{"compound": "PtCu3", "space_group": "Pm-3m", "system": "using the PtNi3 cell parameters", "method": "SCAN", "remark": "doubtful", "avg. Fermi velocity vF [10⁵ m/s]": 6.077}
{"compound": "Pd8In2Se", "space_group": "P4/mmm", "method": "PBE", "atomic volume [A^3/atom]": 17.0}
{"compound": "NbGa3", "space_group": "I4/mmm", "system": "at p = 15 GPa", "method": "MACE-MPA-0 (machine-learned potential)", "remark": "without LO-TO splitting", "highest optical phonon frequency at Γ [cm⁻¹]": 296}
{"compound": "Ta5Co11", "space_group": "P4mm", "method": "EAM (force field)", "elastic modulus C44 [GPa]": 115.6, "Poisson's ratio (Voigt–Reuss–Hill average)": 0.345, "polycrystalline longitudinal sound velocity [km/s]": 5.102, "transverse acoustic velocity vT in polycrystalline form [km/s]": 2.482, "elastic-constant Debye temperature TD [K]": 356.1}
{"compound": "AuInCr4S8", "space_group": "F-43m", "system": "spins ferromagnetic", "method": "LDA", "remark": "doubtful: it includes the strain energy of another functional's geometry", "formation energy [eV atom⁻¹]": -0.73}
{"compound": "WMo2", "space_group": "Fmmm", "method": "LAK", "DOS within ~0.2 eV of EF [states/eV per atom]": 0.478, "avg. Fermi velocity vF [10⁵ m/s]": 7.660}
{"compound": "rubidium hydroxide (RbOH)", "space_group": "P21/m", "system": "biaxially strained by +1.5% in the (010) plane", "method": "LDA", "hole effective mass (harmonic mean over directions) [m_0]": 1.661, "strain-induced change in total energy [meV/atom]": 0.883, "average in-plane stress (σxx + σyy)/2 (tensile > 0) [GPa]": 0.787}
{"compound": "rocksalt indium mononitride", "space_group": "Fm-3m", "system": "-0.75% uniaxial strain parallel to [001]", "method": "PBEsol", "DOS within ~0.2 eV of EF [states/eV per atom]": 0.019, "strain-induced change in total energy [meV/atom]": 0.511, "longitudinal stress in uniaxial tension (+) or compression (−) [GPa]": -1.623}
{"compound": "TeMoO6", "space_group": "P4mm", "method": "PBE", "elastic modulus C33 [GPa]": 316.1, "elastic modulus C44 [GPa]": 60.72, "Poisson's ratio (Voigt–Reuss–Hill average)": 0.234, "polycrystalline longitudinal sound velocity [km/s]": 7.906, "transverse acoustic velocity vT in polycrystalline form [km/s]": 4.656, "elastic-constant Debye temperature TD [K]": 636.9}
{"compound": "ordered Si0.5Ge2.5N4", "space_group": "Pm", "system": "biaxially strained by +3% in the (001) plane, cell otherwise fixed", "method": "HSE06@PBE", "computed lowest direct bandgap [eV]": 2.890}
{"compound": "NaBiO2", "space_group": "R-3m", "method": "PBE", "computed electronic band gap [eV]": 0.40}
{"compound": "Ga2AlNAs2", "space_group": "P3m1", "system": "biaxially strained by -1.5% in the (0001) plane", "method": "PBE", "atomic volume [A^3/atom]": 19.0}
{"compound": "LaLuAl2O6", "space_group": "P-3m1", "method": "PBEsol", "elastic modulus C13 [GPa]": 151.6, "elastic modulus C33 [GPa]": 272.1, "elastic modulus C44 [GPa]": 118.2, "Poisson's ratio (Voigt–Reuss–Hill average)": 0.328, "polycrystalline longitudinal sound velocity [km/s]": 6.457, "transverse acoustic velocity vT in polycrystalline form [km/s]": 3.269}
{"compound": "GeBi2Sb2Te7", "space_group": "P3m1", "system": "biaxially strained by -0.8% in the (0001) plane", "method": "rev-vdW-DF2", "strain-induced change in total energy [meV/atom]": 0.862, "average in-plane stress (σxx + σyy)/2 (tensile > 0) [GPa]": -0.535}
{"compound": "gallium monophosphide (GaP)", "space_group": "P63mc", "system": "at p = 10 GPa", "method": "LDA", "lowest ω_opt(Γ) (< 0 if imaginary) [cm⁻¹]": 60.99, "mean high-frequency relative permittivity": 9.999, "expt.": "GaP (F-43m) at ambient pressure: electronic permittivity = 9.08"}
{"compound": "MoRuSi", "space_group": "P-62m", "method": "PBEsol", "remark": "without LO-TO splitting", "highest optical phonon frequency at Γ [cm⁻¹]": 458}
{"compound": "ordered In0.2Al0.8N", "space_group": "R-3m", "method": "AM05", "atomic volume [A^3/atom]": 9.2}
{"compound": "SiIn", "space_group": "Fm-3m", "method": "r2SCAN+D3(BJ)", "remark": "doubtful: it includes the strain energy of another functional's geometry", "ΔE (vs. I-4m2 phase) [meV/atom]": -9.68}
{"compound": "zinc-blende VN", "space_group": "F-43m", "method": "WC", "atomic volume [A^3/atom]": 10.6, "expt.": "VN (Fm-3m): volume = 8.77 Å³/atom (diffraction)"}
{"compound": "ordered RuSn0.25Si0.75", "space_group": "R3", "method": "PBEsol", "remark": "without LO-TO splitting", "highest optical phonon frequency at Γ [cm⁻¹]": 410}
{"compound": "Cs3NbAl2C3", "space_group": "P-62m", "method": "PBE", "formation energy [eV atom⁻¹]": 0.50}
{"compound": "Sb3AlAs4", "space_group": "Pmm2", "method": "PBEsol", "DOS within ~0.2 eV of EF [states/eV per atom]": 0.209}
{"compound": "Hf2Nb3N5", "space_group": "R-3m", "system": "at p = 20 GPa", "method": "LAK", "DOS within ~0.2 eV of EF [states/eV per atom]": 0.356}
{"compound": "Cs2AgLaCl6", "space_group": "Fm-3m", "method": "HSEsol", "computed lowest direct bandgap [eV]": 5.374}